Simulation summary

Compound & Symmetry & Method & Remark & Average volume per atom [Å³/atom] & lab value \\
\hline
ZnMoO4 & P-1 & r2SCAN & - & 14.4 & volume 14.27 Å³/atom (diffraction) \\
hcp Ti & - & optB88-vdW & - & 17.1 & volume 17.66 Å³/atom (diffraction) \\
monoclinic CrCl$_{3}$ & - & HSE06+D3 & D3 may have made this false & 21.7 & CrCl3 (P3212): volume 22.60 Å³/atom (diffraction) \\
Ba$_{2}$In$_{2}$Se$_{5}$ & Pbca, no. 61 & vdW-DF2 & - & 34.5 & volume 30.57 Å³/atom (diffraction) \\
InBr & Cmcm, no. 63 & PBEsol & - & 30.2 & volume 32.67 Å³/atom (diffraction) \\
alpha-BaZn$_{2}$As$_{2}$ & Pnma, no. 62 & PBE+D3 & - & 22.6 & volume 23.19 Å³/atom (diffraction) \\
Ba$_{5}$(BO$_{3}$)$_{3}$F & Pnma, no. 62 & SCAN & - & 16.1 & volume 16.12 Å³/atom (293 K, diffraction) \\
CsH2PO4 & P21/m & LDA & - & 13.5 & volume 14.67 Å³/atom (diffraction) \\
1T-CrTe$_{2}$ & - & RPBE & - & 36.2 & - \\
Pr$_{3}$Ga$_{3}$Ge$_{2}$O$_{10}$S$_{3}$ & P$\bar{6}$2c, no. 190 & B3LYP & - & 16.2 & - \\
C15 LuFe$_{2}$ & - & PBEsol & - & 14.3 & - \\
pyrite-type RuS$_{2}$ & - & PET-OMat (a learned potential that was trained on PBE), at its own relaxed structure and not DFT's & - & 15.0 & volume 14.72 Å³/atom (diffraction) \\
D03 Fe$_{3}$Si & - & r2SCAN+D4 & - & 11.0 & volume 11.24 Å³/atom (diffraction) \\
Li$_{2}$MoO$_{3}$(TeO$_{3}$) & P2$_{1}$/c, no. 14 & LDA & - & 11.4 & volume 12.17 Å³/atom (293 K, diffraction) \\
sulvanite Cu$_{3}$NbS$_{4}$ & P$\bar{4}$3m, no. 215 & r2SCAN & - & 20.6 & volume 20.80 Å³/atom (294 K, diffraction) \\
α-MnAs & P63/mmc & OFR2 & - & 15.8 & MnAs (Pnma): volume 16.73 Å³/atom (diffraction) \\
TlTaS3 & Pnma & r2SCAN0 & - & 23.8 & volume 22.97 Å³/atom (diffraction) \\
Ba$_{2}$TiGe$_{2}$O$_{8}$ & Cmm2, no. 35 & PBE+D3 & - & 16.0 & volume 15.61 Å³/atom (diffraction) \\
Na3VB6O13 & P212121 & revTPSS & - & 11.0 & volume 10.77 Å³/atom (273 K, diffraction) \\
Li$_{2}$Pd$_{3}$B & P4$_{3}$32, no. 212 & vdW-DF-cx & - & 12.9 & volume 12.83 Å³/atom (diffraction) \\
scheelite-type NaIO$_{4}$ & - & PBEsol & - & 14.0 & volume 14.18 Å³/atom (diffraction) \\
Sm2O3 & C2/m & revTPSS & - & 15.0 & volume 14.97 Å³/atom (diffraction) \\
cubic BaTiO3 & Pm-3m & SCAN & - & 12.7 & volume 13.14 Å³/atom (298 K, diffraction) \\
PbTaSe2 & P-6m2 & r2SCAN+D4 & - & 24.2 & volume 23.96 Å³/atom (diffraction) \\
Cs2ZnGe3Te8 & P212121 & r2SCAN & - & 38.2 & volume 35.86 Å³/atom (293 K, diffraction) \\
orthorhombic SiS$_{2}$ & - & BEEF-vdW & - & 28.0 & volume 24.65 Å³/atom (diffraction) \\
chalcopyrite CdSiAs$_{2}$ & I$\bar{4}$2d, no. 122 & optB86b-vdW & - & 24.1 & - \\
chalcopyrite LiInTe$_{2}$ & - & PBE+D3 & - & 32.0 & - \\
CaSnSiO$_{5}$ & C2/c, no. 15 & optB86b-vdW & - & 12.3 & volume 12.17 Å³/atom (diffraction) \\
SrMn2As2 & P-3m1 & r2SCAN & - & 23.2 & - \\
rock-salt AgBr & Fm-3m & revPBE & - & 26.3 & volume 24.04 Å³/atom (diffraction) \\
BaCuSF & P4/nmm, no. 129 & SCAN & - & 18.9 & - \\